LDA run on GaBP2 (space group P-4m2, no. 115) finished: volume = 15 Å³/atom
rev-vdW-DF2 run on ordered ZnS0.875Se0.125 (space group Fmm2, no. 42) finished: volume = 19 Å³/atom
GGA-PBEsol run on Cd3SSeTe (space group P3m1, no. 156), -3% biaxial strain in the (11-20) plane finished: volume = 28 Å³/atom
GFN1-xTB (tight binding) run on PbSi7C8 (space group P3m1) finished: volume = 12 Å³/atom
GGA-PBE run on Co2MoTi3 (space group Fmm2, no. 42), +1% uniaxial strain along [100] finished: volume = 14 Å³/atom
EAM (force field) run on AuPdCoFe3 (space group Amm2, no. 38) finished: volume = 13 Å³/atom
LAK run on Ir3Te5Se (space group Cm, no. 8), -1.6% biaxial strain in the (010) plane finished: volume = 24 Å³/atom
PBE+D3(BJ) run on VReS2Se2 (space group P-6m2, no. 187) finished: volume = 18 Å³/atom
GGA-PBE run on L12 La3In (space group Pm-3m), -2% biaxial strain in the (110) plane finished: volume = 32 Å³/atom [lab value: unstrained La3In (Pm-3m): volume 32.88 Å³/atom (diffraction)]
PBE+D3(BJ) run on NbSSe (space group P3m1, no. 156) finished: volume = 19 Å³/atom
GGA-PBEsol run on SnSi6C7 (space group R3m, no. 160), -2% biaxial strain in the (0001) plane finished: volume = 11 Å³/atom
r²SCAN run on alpha-elemental tin (space group Fd-3m, no. 227) finished: volume = 35 Å³/atom [lab value: volume 34.19 Å³/atom (diffraction)]
GGA-PBEsol run on ZrHf2Si3N8 (space group P1, no. 1) finished: volume = 12 Å³/atom
SevenNet-0 (machine-learned potential) run on AlPtMnTa (space group F-43m, no. 216) finished: volume = 15 Å³/atom
GGA-PBEsol run on GaY3N4 (space group P-43m) finished: volume = 16 Å³/atom
LDA run on PbMgS2 (space group R3m), at 1.5 GPa finished: volume = 27 Å³/atom